L12 YPt3 by r2SCAN → lowest optical phonon at the zone centre (negative if imaginary) 118.3 cm⁻¹
CaYAg2Ga4 in Amm2 by PET-MAD-S 1.6 (machine-learned potential) → lowest optical phonon at the zone centre (negative if imaginary) 81.57 cm⁻¹
Ir5Co in Amm2, orthorhombic, ↑↑↓↓ spin order by BLYP → calculated band gap 0.00 eV
YTiPt2 in P4/mmm, tetragonal by r2SCAN → calculated band gap 0.00 eV
Na2IrF6 in P-31m, trigonal, under an applied pressure of 10 GPa by rev-vdW-DF2 → density of states within about 0.2 eV of the Fermi level 0.804 states/eV per atom, spin polarisation near the Fermi level -96.90 %, largest spin moment on one atom 0.690 μB
MgHg7O8 in Cm, monoclinic by r2SCAN → hole mass (harmonic mean over directions) 1.685 m_e
TiRuSb2O8 in Amm2, orthorhombic by LDA (remark: doubtful: it includes the strain energy of another functional's geometry) → formation energy -1.94 eV per atom
HgAl4As4Se in R3m, rhombohedral, using the HgGa4As4Se cell parameters by HSE06 → calculated smallest direct gap 1.915 eV
C28H12F4N4O2S2 in P-1, triclinic, under an applied pressure of 4 GPa by LMBJ → hole mass (harmonic mean over directions) 0.986 m_e
Cs2SnCl2At2 in I4/mmm by SCAN → hole mass (harmonic mean over directions) 0.344 m_e
ZrTi5AlAs2 in Amm2, orthorhombic by rev-vdW-DF2 → density of states within about 0.2 eV of the Fermi level 0.460 states/eV per atom
LaGa2 in P6/mmm, hexagonal, +1% strain applied along the [1-100] axis by MS2 → volume 23.5 Å³ per atom [measured: unstrained LaGa2 (P6/mmm): volume = 23.72 Å³/atom (293 K, diffraction)]